Simulation summary

1. rhombohedral K$_3$TaSeTe$_3$ in R3m, +0.8% uniaxial strain along [1-100]: DD-r2SCANH computed E$_g$^dir 2.756 eV
2. chalcopyrite AgGaTe$_2$, +1.5% biaxial strain in the (110) plane: HLE17 computed E$_g$^dir 0.782 eV; vs measured: unstrained AgGaTe2 (I-42d): band gap = 1.36 eV
3. triclinic Sn$_3$Se$_3$S$_2$Te in P1: MVS computed E$_g$^dir 1.448 eV
4. Ge2As2Te5 in P-3m1: CAM-B3LYP computed E$_g$^dir 2.476 eV
5. ScS2 in C2/m, on the lattice of LuS2: DD-RSH-CAM computed E$_g$^dir 3.001 eV
6. tetragonal In$_2$GaAlAs$_4$ in I-42m: DFT (r2SCAN) computed E$_g$^dir 0.770 eV
7. rhombohedral LiThNTe in R-3m: HSEsol+SOC computed E$_g$^dir 1.593 eV
8. AsSeF in P21/m: r2SCAN+D3(BJ) computed E$_g$^dir 1.931 eV
9. tetragonal Al$_2$GeSe in I-42d, +1% biaxial strain in the (001) plane: hybrid DFT (HSE06) computed E$_g$^dir 1.966 eV
10. ZrMoS4 in Pmmn: hybrid DFT (HSE06) (remark: doubtful) computed E$_g$^dir 0.432 eV
11. CsLiCdSe2 in I-4m2, on the lattice of CsLiCdS2: hybrid DFT (HSE06) computed E$_g$^dir 2.889 eV
12. Sr2SbSnP in P21/m: HISS computed E$_g$^dir 1.402 eV